{"formula": "monoclinic FePtGeSi", "sg": "P21", "xc": "PET-OMat-S (machine-learned potential)", "bulk elastic modulus [GPa]": 133}
{"formula": "zinc-blende gallium mononitride", "xc": "GFN1-xTB (tight binding)", "bulk elastic modulus [GPa]": 97, "measured": "GaN (P63mc): bulk modulus = 180 GPa"}
{"formula": "tetragonal SrCaSn2O6", "sg": "P4/mmm", "xc": "PBEsol", "bulk elastic modulus [GPa]": 160}
{"formula": "trigonal Cd2SSe", "sg": "P3m1", "case": "constrained to the Hg2SSe lattice", "xc": "LDA", "bulk elastic modulus [GPa]": 55}
{"formula": "monoclinic BaSrGa2As2", "sg": "Pm", "xc": "MACE-MPA-0 (machine-learned potential)", "bulk elastic modulus [GPa]": 44}
{"formula": "L12 LuPd3", "xc": "PBEsol", "bulk elastic modulus [GPa]": 157}
{"formula": "trigonal Cd4Zn4Te7Se", "sg": "P3m1", "xc": "PET-OMat-S (machine-learned potential)", "bulk elastic modulus [GPa]": 39}
{"formula": "tetragonal Pb2SSe", "sg": "P4/mmm", "xc": "PBEsol", "bulk elastic modulus [GPa]": 57}
{"formula": "face-centered cubic palladium", "xc": "GFN1-xTB (tight binding)", "bulk elastic modulus [GPa]": 149, "measured": "bulk modulus = 180.8 GPa (298 K, isothermal)"}
{"formula": "cubic elemental tantalum (Ta)", "sg": "Im-3m", "xc": "PBEsol", "bulk elastic modulus [GPa]": 207, "measured": "bulk modulus = 194 GPa (bcc, ultrasonic measurement)"}
{"formula": "monoclinic PdCoGeSi", "sg": "Pm", "xc": "SevenNet-0 (machine-learned potential)", "bulk elastic modulus [GPa]": 164}
{"formula": "tetragonal Ba2TiPbO6", "sg": "P4mm", "xc": "PBEsol", "bulk elastic modulus [GPa]": 123}
{"formula": "PdCu2AuSn2", "sg": "I4mm", "xc": "PET-OMat-S (machine-learned potential)", "bulk elastic modulus [GPa]": 93}
{"formula": "trigonal SiGe", "sg": "P3m1", "xc": "PBEsol", "bulk elastic modulus [GPa]": 82}
{"formula": "B2 NiGa", "sg": "Pm-3m", "xc": "r²SCAN", "bulk elastic modulus [GPa]": 176}
{"formula": "zinc-blende mercury(II) telluride", "xc": "r²SCAN", "bulk elastic modulus [GPa]": 40, "measured": "bulk modulus = 43 GPa (zincblende)"}
{"formula": "monoclinic FeCoPtNi", "sg": "Pm", "xc": "EAM (force field)", "bulk elastic modulus [GPa]": 178}
{"formula": "trigonal Hf3SiNb2N6", "sg": "P-3m1", "xc": "MACE-MPA-0 (machine-learned potential)", "bulk elastic modulus [GPa]": 247}
{"formula": "monoclinic Cu2InGaO4", "sg": "P2/m", "xc": "MACE-MPA-0+D3(BJ) (machine-learned potential)", "bulk elastic modulus [GPa]": 135}
{"formula": "rhombohedral ZnNiC2O6", "sg": "R-3", "xc": "PET-OMat-S (machine-learned potential)", "bulk elastic modulus [GPa]": 121}
{"formula": "Mn2GaAl2Pb", "sg": "P4mm", "xc": "PET-OMat-S (machine-learned potential)", "bulk elastic modulus [GPa]": 77}
{"formula": "orthorhombic In2GaAl2As5", "sg": "Imm2", "xc": "PET-OMat-S (machine-learned potential)", "bulk elastic modulus [GPa]": 57}
{"formula": "trigonal ScFeAl2O6", "sg": "P-3m1", "xc": "PET-OMat-S (machine-learned potential)", "remark": "not the ground state", "bulk elastic modulus [GPa]": 193}
{"formula": "monoclinic Hg3PbTe4", "sg": "Cm", "xc": "MACE-MPA-0 (machine-learned potential)", "bulk elastic modulus [GPa]": 15}
{"formula": "orthorhombic RuNb3O8", "sg": "Immm", "xc": "MACE-MPA-0 (machine-learned potential)", "bulk elastic modulus [GPa]": 223}
{"formula": "Co2PtPd", "sg": "Pmmm", "xc": "EAM (force field)", "bulk elastic modulus [GPa]": 222}
{"formula": "Cd4SeSTe2", "sg": "P2/m", "xc": "MACE-MPA-0 (machine-learned potential)", "bulk elastic modulus [GPa]": 48}
{"formula": "Ba2HgZnO4", "sg": "P4/mmm", "xc": "PBE", "bulk elastic modulus [GPa]": 51}
{"formula": "HfTiC2", "sg": "Pmmn", "xc": "SevenNet-l3i5 (machine-learned potential)", "bulk elastic modulus [GPa]": 241}
{"formula": "tetragonal YSc2InN4", "sg": "P4mm", "xc": "PBE", "bulk elastic modulus [GPa]": 167}
{"formula": "orthorhombic W2MoSi6", "sg": "C222", "xc": "PET-MAD-S 1.6 (machine-learned potential)", "bulk elastic modulus [GPa]": 200}
{"formula": "zinc-blende SnGe", "xc": "revTPSS", "bulk elastic modulus [GPa]": 52}